Formula	Symmetry	Theory	Shear modulus [GPa]	Young's modulus [GPa]	experimental value
Pd₅Al₂	#66	r2SCAN	38	105	-
Sc₄SbTe₃	#139	r2SCAN	36	91	-
chalcopyrite CuGaSe2	I-42d	r2SCAN+rVV10	32	84	-
Ba₃Sn₅	#63	r2SCAN	20	50	-
SrZr₄(AsO₄)₆	#148	r2SCAN	36	87	-
Ge3AsP2	C2/m	r2SCAN	19	46	-
ScHf₃Co₈	#160	r2SCAN	82	211	-
Mn₃Pt₅	#65	r2SCAN	90	235	-
ZnGeAsP	#9	r2SCAN	49	122	-
SrSn₄	#63	r2SCAN	18	47	-
Ca₄InO₅	#87	r2SCAN+rVV10	68	172	-
LaFe₄Al₈	#139	r2SCAN	80	192	-
delafossite CuFeO₂	#166	r2SCAN+U	50	135	-
stannite-type Cu₂HgGeTe₄	-	r2SCAN	22	59	-
Mn₃Si	#139	r2SCAN	101	247	-
CdGa₄Sb₄Se	#8	r2SCAN	30	75	-
La₃BiO	#221	r2SCAN+rVV10	29	77	-
ScSCl	Pmmn	r2SCAN+rVV10	23	56	-
AuGaTe₂	#72	r2SCAN+rVV10	17	41	-
LiPd₂Sn	#225	r2SCAN	29	80	-
Sc₇Ru₂Te₂	#44	PBEsol	39	102	-
zinc-blende InP	-	r2SCAN+rVV10	34	88	shear modulus 33 GPa, Young's modulus 89 GPa
Hf6ON	R-3	r2SCAN+rVV10	91	230	-
Hf₅ZnSb₃	#193	r2SCAN	74	187	-
In3SbTe2	Immm	r2SCAN+rVV10	27	69	-
Li₂CdSnS₄	#82	r2SCAN	16	43	-
Sc3Pt2In3	P-62m	r2SCAN	47	122	-
Li₂Si₂O₅	#37	r2SCAN	53	130	Young's modulus 122 GPa (polycrystal, 295 K, ultrasonic resonance); Li2Si2O5 (amorphous): shear modulus 30 GPa
β-Mn-type Mo₃Co₂N	-	r2SCAN	97	262	-
Fe₄CoAl₅	#123	r2SCAN	98	240	-
MgZrO3	R-3	r2SCAN	77	198	-
NbPt2	Immm	PBEsol	124	323	-